First-principles data

We ran rSCAN on FeGa3 [P42/mnm] (+1.5% uniaxial strain along [100], other dimensions held) and found that its theoretical E$_{g}$ is 0.56 eV.
We ran DFT-PBEsol on SrCuSF [P4/nmm] ([001] axis strained uniaxially by -2.4%) and found that its electron effective mass m* is 0.32 m_e.
When beta-zirconium monosilicide ([001] axis strained uniaxially by -2%) is calculated with DFT-PBEsol, the atomic volume is 17.1 Å³/atom. In the lab, unstrained ZrSi (Cmcm) shows a volume of 17.49 Å³/atom (diffraction).
When PdNi$_{2}$In [I$\bar{4}$m2] is calculated with r²SCAN+rVV10 (remark: doubtful: it includes the strain energy of another functional's geometry), the formation energy per atom is -0.16 eV atom⁻¹.
We ran DFT-PBEsol on Cs$_{2}$H$_{4}$AsPO$_{8}$ [C2] (remark: doubtful) and found that its hole effective mass m$_{h}$* harmonically averaged over directions is 5.389 m_e.
We ran DFT (r2SCAN) on TiNi$_{3}$ [Pmmn] (at p = 15 GPa) and found that its lattice parameter a is 3.992 Å, its b is 4.951 Å, its c is 4.366 Å, its mass density is 8.620 g/cm^3, its average distance from each atom to its closest neighbor is 2.444 Å and its shortest Ti–neighbor distance in the first coordination shell is 2.478 Å.
When ordered Ga$_{0.625}$Al$_{0.375}$P [R3m] is calculated with DFT (r2SCAN), the hole effective mass m$_{h}$* harmonically averaged over directions is 0.328 m_e.
We ran hybrid DFT (HSE06) on CdMn$_{3}$Se$_{2}$Te$_{2}$ [R3m] (at p = 1 GPa) (remark: not the ground state; doubtful) and found that its theoretical E$_{g}$ is 0.93 eV.
When Ti$_{3}$Se$_{4}$ [C2/m] ([010]–[001] shear strain: +2.4%) is calculated with DFT-PBEsol, the N(E) within ~0.2 eV of E$_{F}$ is 0.845 states/eV per atom, the spin polarization near the Fermi level is 7.07 %, the ΔE vs. the undeformed cell is 1.705 meV atom⁻¹ and the shear stress τ is 1.214 GPa.
We ran DFT (LDA) on C12H16Cl2AgN4O8 [P-1] and found that its atomic volume is 8.9 Å³/atom.
When ordered In$_{0.5}$Sc$_{0.5}$N [P$\bar{3}$m1] (P$\bar{3}$m1 ordering, 25% unlike pairs) is calculated with DFT (LDA) (remark: doubtful: it includes the strain energy of another functional's geometry), the E − E(P$\bar{3}$m1 order, 50% unlike pairs) is -9.399 meV atom⁻¹.
We ran hybrid DFT (HSE06) on Fr3KBrCl3 [Amm2] and found that its threshold energy for strong absorption (10 per micrometer) is 6.460 eV, its R at 589 nm is 5.194 %, its index of refraction at 589 nm is 1.590, its imaginary part of the refractive index at 589 nm is 0.000, its index of refraction at 193 nm is 1.891 and its imaginary part of the refractive index at 193 nm is 0.146.
We ran DFT-PBEsol on Pd$_{3}$Co$_{2}$ [Cmmm] (magnetic configuration: parallel) and found that its lattice parameter a is 3.981 Å, its b is 12.42 Å, its c is 2.657 Å, its mass density is 11.05 g/cm^3 and its average distance from each atom to its closest neighbor is 2.472 Å.
When bismuth oxyselenide [I4/mmm] is calculated with DFT (r2SCAN), the electron effective mass m* is 0.18 m_e. When it is measured, the electron mass is 0.17 m_e (tetragonal anti-ThCr2Si2 type, single crystal, in the basal plane, Shubnikov-de Haas).
When B$_{8}$N$_{2}$AsP$_{3}$Sb$_{2}$ [C2] is calculated with hybrid DFT (HSE06), the theoretical minimum vertical band gap is 2.003 eV and the median energy of optical excitations is 6.108 eV.
When Sn$_{3}$Si$_{2}$C$_{3}$ [Fmm2] (constrained to the Ge$_{3}$Si$_{2}$C$_{3}$ lattice) is calculated with DFT (r2SCAN), the N(E) within ~0.2 eV of E$_{F}$ is 0.073 states/eV per atom.
We ran hybrid DFT (HSE06) on PdNiSn$_{2}$ [P2$_{1}$/m] (at p = 6 GPa) and found that its atomic volume is 17.1 Å³/atom.
When copper metasilicate [Pmma] is calculated with rev-vdW-DF2 (remark: not the ground state), the atomic volume is 11.6 Å³/atom. Experiment gives CuSiO3 (R-3) a volume of 15.50 Å³/atom (diffraction).
When PbMn$_{2}$Cl$_{6}$ [P$\bar{3}$1m] ([0001] axis strained uniaxially by +1%) is calculated with DFT (LDA), the theoretical E$_{g}$ is 1.33 eV.
When Fe3Mn2 [I4/mmm] is calculated with DFT-PBEsol, the net spin moment is 1.62 μ_B/atom.
When Lu3O [P63/mcm] (+0.8% biaxial strain in the (10-10) plane) is calculated with DFT (r2SCAN), the theoretical E$_{g}$ is 0.00 eV.
We ran DFT (LDA) on C16H12O2Se9 [P-1] (on the lattice of C16H12O2S9) and found that its electron effective mass m* is 5.12 m_e.
We ran MN15 on ordered CuGa$_{2}$S$_{3}$I$_{0.5}$Br$_{0.5}$ [P1] (at p = 6 GPa) and found that its theoretical minimum vertical band gap is 4.296 eV.
We ran HSEsol on CeZnIn [P63/mmc] (+2.25% biaxial strain in the (11-20) plane) and found that its theoretical E$_{g}$ is 0.00 eV.